{"compound": "SnGaZn4Sr2Ge2", "space_group": "Amm2, No. 38", "method": "vdW-DF-C09", "density of states within about 0.2 eV of the Fermi level [states/eV per atom]": 0.209}
{"compound": "Mg5CuY", "space_group": "P4/mmm, No. 123", "method": "vdW-DF-C09", "density of states within about 0.2 eV of the Fermi level [states/eV per atom]": 0.648}
{"compound": "Sn2ZnLa", "space_group": "P4/nmm, No. 129", "system": "fixed YZnSn2 cell", "method": "optB88-vdW+U", "density of states within about 0.2 eV of the Fermi level [states/eV per atom]": 0.402}
{"compound": "NbS2", "space_group": "R-3m, No. 166", "system": "-0.5% equibiaxial strain in (0001)", "method": "r2SCAN+D3(BJ)", "density of states within about 0.2 eV of the Fermi level [states/eV per atom]": 0.595, "mean Fermi velocity [10⁵ m/s]": 4.477, "energy relative to the unstrained cell [meV/atom]": 0.576, "mean in-plane stress, positive in tension [GPa]": -0.972}
{"compound": "GaZnRhIr", "space_group": "F-43m, No. 216", "system": "biaxially strained by +3% in the (110) plane, cell otherwise fixed", "method": "r2SCAN meta-GGA", "density of states within about 0.2 eV of the Fermi level [states/eV per atom]": 0.258, "mean Fermi velocity [10⁵ m/s]": 8.859, "energy relative to the unstrained cell [meV/atom]": 35.61, "mean in-plane stress, positive in tension [GPa]": 12.96}
{"compound": "Mn2P", "space_group": "P4/nmm, No. 129", "experiment": "Mn2P (hexagonal, P-62m): ordered moment = 0.02 μB (for Mn, 4.2 K, Mn I site)", "method": "PBEsol+SOC", "remark": "not the ground state", "density of states within about 0.2 eV of the Fermi level [states/eV per atom]": 0.953, "largest spin moment on one atom [μB]": 2.198, "largest orbital moment on one atom, in size [μB]": 0.019}
{"compound": "CdZn3Cu2Ru2", "space_group": "Fmmm, No. 69", "method": "HSE06 hybrid DFT", "density of states within about 0.2 eV of the Fermi level [states/eV per atom]": 0.261}
{"compound": "La2ZnO2", "space_group": "I4/mmm", "method": "mBEEF", "density of states within about 0.2 eV of the Fermi level [states/eV per atom]": 0.584}
{"compound": "PdSb2", "space_group": "Pnnm, No. 58", "method": "GGA-PBEsol", "density of states within about 0.2 eV of the Fermi level [states/eV per atom]": 0.382}
{"compound": "CaCuPtSi2", "space_group": "I-4m2", "system": "-1.2% biaxial strain in the (001) plane", "method": "HSE06 hybrid DFT", "density of states within about 0.2 eV of the Fermi level [states/eV per atom]": 0.366, "energy relative to the unstrained cell [meV/atom]": 2.707, "mean in-plane stress, positive in tension [GPa]": -2.035}
{"compound": "Al2RhV5", "space_group": "P-4m2, No. 115", "method": "HSE06 hybrid DFT", "density of states within about 0.2 eV of the Fermi level [states/eV per atom]": 0.257}
{"compound": "AlNiRuTi", "space_group": "P4mm, No. 99", "system": "fixed TiRuRhAl cell", "method": "TPSS", "density of states within about 0.2 eV of the Fermi level [states/eV per atom]": 0.569, "mean Fermi velocity [10⁵ m/s]": 2.937}
{"compound": "alpha-ThSi2-type LaGe2", "system": "+1.5% uniaxial strain parallel to [001]", "method": "MS2", "remark": "doubtful", "density of states within about 0.2 eV of the Fermi level [states/eV per atom]": 0.352}
{"compound": "TiCo2Pt", "space_group": "P4/mmm", "system": "-1.5% biaxial strain in the (001) plane", "method": "LDA (VWN)", "density of states within about 0.2 eV of the Fermi level [states/eV per atom]": 0.980, "mean Fermi velocity [10⁵ m/s]": 2.339, "spin polarisation near the Fermi level [%]": -53.78, "largest spin moment on one atom [μB]": 1.028}
{"compound": "AlB2-type NbB2", "space_group": "P6/mmm, No. 191", "system": "+1.6% equibiaxial strain in (10-10)", "method": "rev-vdW-DF2", "density of states within about 0.2 eV of the Fermi level [states/eV per atom]": 0.367, "mean Fermi velocity [10⁵ m/s]": 7.901, "energy relative to the unstrained cell [meV/atom]": 8.962, "mean in-plane stress, positive in tension [GPa]": 9.325}
{"compound": "MgTaIr2", "space_group": "I4/mmm", "method": "OFR2", "density of states within about 0.2 eV of the Fermi level [states/eV per atom]": 0.237, "mean Fermi velocity [10⁵ m/s]": 7.583}
{"compound": "SrAg2Ga", "space_group": "R-3m", "system": "+1.6% uniaxial strain along [1-100]", "method": "r2SCAN meta-GGA", "density of states within about 0.2 eV of the Fermi level [states/eV per atom]": 0.470, "mean Fermi velocity [10⁵ m/s]": 7.016, "energy relative to the unstrained cell [meV/atom]": 1.438, "uniaxial stress, positive in tension [GPa]": 1.226}
{"compound": "AlZn3Mg2", "space_group": "R-3m, No. 166", "system": "-0.8% equibiaxial strain in (0001)", "method": "HSE06 hybrid DFT", "density of states within about 0.2 eV of the Fermi level [states/eV per atom]": 0.257, "energy relative to the unstrained cell [meV/atom]": 0.899, "mean in-plane stress, positive in tension [GPa]": -1.001}
{"compound": "Hg3CdRh2", "space_group": "Cmmm, No. 65", "method": "HSE06 hybrid DFT", "density of states within about 0.2 eV of the Fermi level [states/eV per atom]": 0.258}
{"compound": "MgRhAl", "space_group": "P-62m", "method": "TM", "density of states within about 0.2 eV of the Fermi level [states/eV per atom]": 0.373}
{"compound": "In4S3SeTe2", "space_group": "R3m, No. 160", "system": "fixed Sb4S3SeTe2 cell", "method": "HSE06+D3(BJ)", "density of states within about 0.2 eV of the Fermi level [states/eV per atom]": 0.104}
{"compound": "WZrSe2Te2", "space_group": "P3m1, No. 156", "method": "optB88-vdW", "density of states within about 0.2 eV of the Fermi level [states/eV per atom]": 0.337, "shear modulus (Hill average) [GPa]": 20.74, "Young's modulus (Hill average) [GPa]": 51.31, "elastic constant C11 [GPa]": 91.31, "elastic constant C12 [GPa]": 19.95, "elastic constant C13 [GPa]": 14.80}
{"compound": "L10 FeNi", "experiment": "FeNi (alloy, Fm-3m): ordered moment = 2.6 μB (for Fe, neutron diffuse scattering)", "method": "LDA+SOC", "density of states within about 0.2 eV of the Fermi level [states/eV per atom]": 0.734, "largest spin moment on one atom [μB]": 2.508, "largest orbital moment on one atom, in size [μB]": 0.057}
{"compound": "AlNi2W", "space_group": "P6_3/mmc, No. 194", "method": "r2SCAN meta-GGA", "density of states within about 0.2 eV of the Fermi level [states/eV per atom]": 0.686}
{"compound": "Mg2WAu3", "space_group": "P4/mmm", "method": "SOGGA", "density of states within about 0.2 eV of the Fermi level [states/eV per atom]": 0.440}
{"compound": "InTa3", "space_group": "Cmmm, No. 65", "method": "GGA-PBEsol", "density of states within about 0.2 eV of the Fermi level [states/eV per atom]": 0.890, "mean Fermi velocity [10⁵ m/s]": 4.049, "Drude plasma energy (mean over directions) [eV]": 5.378, "resistivity times mean free path, ρλ (mean over directions) [10⁻¹⁶ Ω m²]": 8.924}
{"compound": "Zn2CuZr3", "space_group": "P4mm, No. 99", "method": "vdW-DF2", "density of states within about 0.2 eV of the Fermi level [states/eV per atom]": 0.726}
{"compound": "AlZn2AgLa", "space_group": "Imm2, No. 44", "method": "vdW-DF3-opt2", "density of states within about 0.2 eV of the Fermi level [states/eV per atom]": 0.685}
{"compound": "Ga2Se2Te", "space_group": "R3m, No. 160", "system": "fixed Sb2Se2Te cell", "method": "EV93", "density of states within about 0.2 eV of the Fermi level [states/eV per atom]": 0.328}
{"compound": "GaMnGe", "space_group": "P4/nmm, No. 129", "system": "[110], [001] shear strain component = +2.25%", "experiment": "unstrained GaMnGe (Cu2Sb type, P4/nmm): ordered moment = 1.66 μB (for Mn, M(I) site)", "method": "WC", "density of states within about 0.2 eV of the Fermi level [states/eV per atom]": 0.517, "spin polarisation near the Fermi level [%]": 16.59, "largest spin moment on one atom [μB]": 2.286}
{"compound": "PtZr6Sb2", "space_group": "P-62m, No. 189", "method": "GGA-PBEsol", "density of states within about 0.2 eV of the Fermi level [states/eV per atom]": 0.687}
{"compound": "SnLu4C2Sb", "space_group": "P-6m2, No. 187", "method": "AM05", "density of states within about 0.2 eV of the Fermi level [states/eV per atom]": 0.330}